Within r2SCAN, orthorhombic ordered Hf0.25Zr0.75Se2 (#47) is found to have a calculated E_gap of 0.00 eV. Within HSE03, trigonal ordered ZnS0.625Se0.375 (#156) is found to have a calculated E_gap of 2.45 eV. Within PBE0+D3(BJ)-ATM, tetragonal ordered Sc0.5In0.5N (#123) is found to have a calculated E_gap of 2.06 eV. cuprite Cu2O (at p = 9 GPa) was studied in PBEsol, where its calculated E_gap equals 0.70 eV. When Cu2O (Pn-3m) at ambient pressure is measured, the band gap is 2.2 eV (0 K). orthorhombic IrPdSi2 (#25) (lattice fixed to that of IrNiSi2) was studied in r2SCAN, where its calculated E_gap equals 0.00 eV. TaN (I41md) (-1% biaxial strain in the (001) plane) was studied in PBE, where its calculated E_gap equals 0.52 eV. Experimentally, unstrained TaN (ε, hexagonal, P-62m) has a band gap of 0 eV (a metal, no gap). An atomically thin sheet of InS was studied in PBE, where its calculated E_gap equals 1.71 eV. Within HSE06, trigonal Y2O3 (#164) (lattice fixed to that of La2O3) is found to have a calculated E_gap of 5.01 eV. Experimentally, unstrained Y2O3 (Ia-3) has a band gap of 5.6 eV (approximate). cubic Au2Pb (#227) (ε_biax = +2.4% in the (110) plane) was studied in r2SCAN, where its calculated E_gap equals 0.00 eV. As measured, unstrained Au2Pb (Fd-3m) has a band gap of 0 eV (a metal, no gap). Within LDA, an atomically thin sheet of InBiPBr is found to have a calculated E_gap of 0.00 eV. Within GW (G₀W₀@PBE), α-LiAlO2 (#166) (uniaxial strain ∥ [0001]: -1%) is found to have a calculated E_gap of 8.98 eV. Within optB86b-vdW, rhombohedral LuAlO3 (#155) (lattice fixed to that of ScAlO3) is found to have a calculated E_gap of 4.66 eV. Within PBE, B4 ZnO (shear strain of +5.4% between the [0001] and [11-20] directions) is found to have a calculated E_gap of 0.68 eV. Experimentally, unstrained ZnO (wurtzite, P63mc) has a band gap of 3.2 eV. Within PBEsol, trigonal MgCd2PAs (#156) is found to have a calculated E_gap of 0.17 eV. orthorhombic RuNiGe2 (#26) (ε_biax = +2.4% in the (001) plane) was studied in LAK, where its calculated E_gap equals 0.00 eV. Within LDA (VWN), monoclinic HfSSe (#11) is found to have a calculated E_gap of 0.39 eV. trigonal WMoSe3Te (#156) (uniaxial strain ∥ [11-20]: -2.25%) was studied in rev-vdW-DF2, where its calculated E_gap equals 0.74 eV. Within PBE, monoclinic AlGaO3 (C2/m) is found to have a calculated E_gap of 3.04 eV. In the lab, AlGaO3 (alloy, R-3c) shows a band gap of 6.45 eV (film, XPS energy-loss onset). Within r2SCAN, rhombohedral ordered BaS0.5Te0.5 (#166) (+1.5% (0001) biaxial strain, out-of-plane dimension fixed) is found to have a calculated E_gap of 2.05 eV. Within PW91, AlB2-type TaB2 is found to have a calculated E_gap of 0.00 eV. As measured, it has a band gap of 0 eV (metallic, no gap). Within HSE06, rhombohedral GeSb2S4 (#160) (remark: doubtful: the step to a band edge, which was taken from another method's bands, may not hold here) is found to have a calculated E_gap of 0.26 eV. Within PBE0, tetragonal Sr2TiSnO6 (#127) is found to have a calculated E_gap of 4.32 eV. monoclinic TaSbSe5 (#6) was studied in optB88-vdW, where its calculated E_gap equals 0.00 eV. Within revTPSS, PdCr2RuP4 (P-3m1) (+2.4% biaxial strain in the (0001) plane) is found to have a calculated E_gap of 0.00 eV. L12 TiCo3 (-3% (110) biaxial strain, out-of-plane dimension fixed) was studied in PBEsol, where its calculated E_gap equals 0.00 eV. Within PBEsol, TlAlF4 (I4/mcm) is found to have a calculated E_gap of 4.12 eV. Within r2SCAN, AlSb (F-43m) (+1.5% biaxial strain in the (001) plane) is found to have a calculated E_gap of 1.31 eV. Experimentally, unstrained AlSb (F-43m) has a band gap of 1.63 eV (300 K, bulk). Within B3LYP, Pb2SnSe3 (P-3m1) (at 2 GPa) is found to have a calculated E_gap of 1.00 eV. When Pb2SnSe3 (alloy, Fm-3m) is measured, the band gap is 0.1 eV (film, doped, 2 K, infrared Landau-level magneto-spectroscopy). hexagonal WSSe (#187) (ε_biax = -2% in the (0001) plane) was studied in GW (G₀W₀@PBE) (remark: doubtful), where its calculated E_gap equals 1.31 eV. In the lab, WSSe (P3m1) shows an optical gap of 1.9 eV (film, 1 layer, 0 K, photoluminescence). Within HSEsol, trigonal La2S2Te (#164) is found to have a calculated E_gap of 2.64 eV. Within r2SCAN, monoclinic PdNi3Ge2Si2 (#6) is found to have a calculated E_gap of 0.00 eV. Within HSE06@PBE, tetragonal GaBP2 (#115) is found to have a calculated E_gap of 1.08 eV.